Calculated properties

formula, symmetry, system, functional, remark, result, experiment
FeGa5Ta, "P4/mmm, tetragonal", -, revTPSS, -, density of states within about 0.2 eV of the Fermi level 0.511 states/eV per atom, -
Al2Ga2SSe5, "Cm, monoclinic", -, MS1, doubtful, electron effective mass 0.49 electron masses, -
Mg2O3V, "C2/m, monoclinic", -, PBEsol+DMFT, -, largest lasting moment of a d shell in the paramagnet 2.871 μB; largest instantaneous moment of a d shell 2.955 μB, -
InPd2Pt3, "Fddd, orthorhombic", -1% biaxial strain in the (001) plane, PET-OMAD-S (machine-learned potential), -, volume 15.3 Å³ per atom, -
Ti5Co6Cu, Immm, "+3% uniaxial strain along [001], other dimensions held", hybrid DFT (HSE06), -, calculated band gap 0.00 eV, -
AsLu6S4, "Cmcm, orthorhombic", -, hybrid DFT (HSE06), -, calculated band gap 0.00 eV, -
MgC12, -, sheet, DFT (PBEsol), -, work function 3.44 eV, -
calcium pyroniobate, "C2/m, monoclinic", +2% biaxial strain in the (001) plane, hybrid DFT (HSE06), -, calculated band gap 5.62 eV, unstrained Ca2Nb2O7 (phase not stated): band gap 4.3 eV (powder)
SnTi2W3, "Cmmm, orthorhombic", -, DFT (PBEsol), -, formation energy 0.17 eV per atom, -
MgSTe3Zn3, "Amm2, orthorhombic", +2% uniaxial strain along [100], TPSSh, -, calculated band gap 1.28 eV, -
Al3InRh4, "P4/mmm, tetragonal", -, TASK, -, density of states within about 0.2 eV of the Fermi level 0.306 states/eV per atom, -
Sb, Im-3m, -, DFT (r2SCAN), -, volume 26.9 Å³ per atom, "Sb (R-3m): volume 30.21 Å³/atom (299 K, diffraction)"
Pd2PtSe6, "C2/m, monoclinic", -, rVV10, -, volume 21.2 Å³ per atom, -
O6SbYZn2, "R3, rhombohedral", -, hybrid DFT (HSE06), -, electron effective mass 0.33 electron masses, -
TaNb5C6, R32, -, DFT (r2SCAN), -, density of states within about 0.4 eV of the Fermi level 0.410 states/eV per atom, -
CrMn2O6Zn, "R3, rhombohedral", +1.5% biaxial strain in the (0001) plane, DFT (r2SCAN), -, "largest spin moment on one atom 3.413 μB; energy relative to the unstrained cell 4.595 meV/atom; mean in-plane stress, positive in tension 5.278 GPa", -
HfMoSe8Sn2, "C2/m, monoclinic", -, PBEsol+DMFT, -, largest lasting moment of a d shell in the paramagnet 1.293 μB; largest instantaneous moment of a d shell 2.149 μB; mass enhancement of the quasiparticles 1.920, -
V2Mn3CoGe2, R3m, on the lattice of V2Mn3CoSn2, DFT (r2SCAN), doubtful: so small a gap may close between the k-points, calculated band gap 0.04 eV, -
Co2GeNi, "P4/mmm, tetragonal", -, MACE-MPA-0 (machine-learned potential), doubtful: it relaxed to a cell whose proportions differ from the given one's by over 8%, shear modulus (Hill average) 75.37 GPa; Young's modulus (Hill average) 200.3 GPa; elastic constant C11 271.8 GPa; elastic constant C12 154.4 GPa; elastic constant C13 170.9 GPa; elastic constant C33 224.8 GPa, -
AuInSb4Sn4, "P2, monoclinic", -, DFT (r2SCAN), doubtful: this method may have relaxed the cell to another structure than the given one, density of states within about 0.2 eV of the Fermi level 0.456 states/eV per atom, -
FeGeMnRh, "F-43m, cubic", -, MACE-MPA-0 (machine-learned potential), -, formation energy -0.26 eV per atom, -
C7H4Br2S, "P21/m, monoclinic", -, rVV10, -, shear modulus (Hill average) 5.29 GPa; Young's modulus (Hill average) 14.22 GPa; Poisson's ratio (Hill average) 0.343, -
NiPdRu2Si2, "P4/mmm, tetragonal", -, SevenNet-l3i5 (machine-learned potential), -, bulk modulus 188 GPa, -
smithsonite (ZnCO3), R-3c, -, PBE0@PBE, -, calculated band gap 6.66 eV, -